compound	space group	case	method	remark	result	observed
WMoSe2Te2	P3m1	[11-20]–[0001] shear strain: +6.75%	GW (G0W0 from PBE)	-	calculated band gap 0.9 eV	-
Mg3Sb	Pm-3m	-	PET-OMAD-S (machine-learned potential)	-	bulk modulus 46 GPa	-
RbTe2Se6	R-3m	-	PET-MAD-S 1.6 (machine-learned potential)	without LO-TO splitting	highest zone-center phonon 184 cm-1	-
NbMoN2	R-3m	-	GGA-PBE	-	density 8.580 g/cm³; mean distance to the nearest neighbour 2.189 Å; lattice constant a 3.125 Å; lattice constant c 14.89 Å; mean distance from the Nb site to its 6 nearest neighbours 2.192 Å	-
double perovskite Cs2CuBiCl6	Fm-3m	-	HSE	-	calculated band gap 2.1 eV	-
PtCu2	C2/m	+3% isotropic strain within the (001) plane	PET-MAD-S 1.6 (machine-learned potential)	-	energy relative to the unstrained cell 19.73 meV/atom; mean in-plane stress, positive in tension 7.851 GPa	-
Hf2SnO6	P-3m1	-	r2SCAN+rVV10	-	calculated band gap 3.2 eV	-
rhombohedral Sb	R-3m	-1.5% isotropic strain within the (0001) plane	revPBE+D3(BJ)	doubtful	density of states within about 0.2 eV of the Fermi level 0.159 states/eV per atom	-
CdMgC2S6	R-3	+1% biaxial strain in the (0001) plane	r²SCAN	-	electron effective mass 0.55 m_e	-
rhombohedral CsGeI3	-	+1% isotropic strain within the (11-20) plane	GGA-PBEsol	-	lowest optical phonon at the zone centre (negative if imaginary) 19.05 cm⁻¹	-
Sn5CdO6	Pmm2	-	PBE+D3(BJ)	-	longest distance from Cd to its first shell of neighbours 2.361 Å	-
CuO	P6_3/mmc	P = 0.5 GPa	PBE+D3(BJ)	-	volume 12 Å³/atom	CuO (C2/c) at ambient pressure: volume = 10.11 Å³/atom (diffraction)
Cu2ZnSnS4	Pmn21	-	MACE-MPA-0 (machine-learned potential)	-	volume 20 Å³/atom	Cu2ZnSnS4 (I-4): volume = 20.02 Å³/atom (293 K, diffraction)
HfTi3O8	Immm	-	GGA-PBE	doubtful	electron effective mass 1.06 m_e	-
IrPtSi2	Pmn2_1	-	r²SCAN	doubtful: it includes the strain energy of another functional's geometry	formation energy -0.8 eV/atom	-
Cd6STe5	P-4m2	-	HSE06@PBE	-	calculated smallest direct gap 1.293 eV	-
Ti2SiGe3	P3m1	-	GGA-PBE	-	density 3.918 g/cm³; mean distance to the nearest neighbour 2.492 Å; lattice constant a 3.986 Å; lattice constant c 10.53 Å; mean distance from the Ti site to its 4 nearest neighbours 2.536 Å	-
MgZnW2O8	P2	-	PBE+U	doubtful	hole mass (harmonic mean over directions) 2.276 m_e	-
BaBiO2I	Cmcm	-	PBE+D4	-	volume 26 Å³/atom	volume = 24.69 Å³/atom (diffraction)
CdZnTe2	R3m	-	HSE06@PBE	-	calculated smallest direct gap 1.524 eV	-
LaBiAl2O6	Imm2	-	MACE-MPA-0 (machine-learned potential)	without LO-TO splitting	highest zone-center phonon 722 cm-1	-
CoPdNiSi6	P3m1	-	MACE-MPA-0 (machine-learned potential)	-	elastic constant C44 44.50 GPa; Poisson's ratio (Hill average) 0.381; longitudinal speed of sound in a polycrystal 6.651 km/s; transverse speed of sound in a polycrystal 2.914 km/s; elastic Debye temperature 404.6 K	-
Mo2Re2S7Se	P3m1	-	PBE+D3(BJ)	-	lattice constant a 3.145 Å; lattice constant c 24.18 Å; density 6.954 g/cm³; mean distance to the nearest neighbour 2.405 Å; shortest distance from Se to its first shell of neighbours 2.583 Å; longest distance from Se to its first shell of neighbours 2.583 Å	-
PtNi3Si4	R3	-	DFT-LDA	-	density of states within about 0.2 eV of the Fermi level 0.371 states/eV per atom	-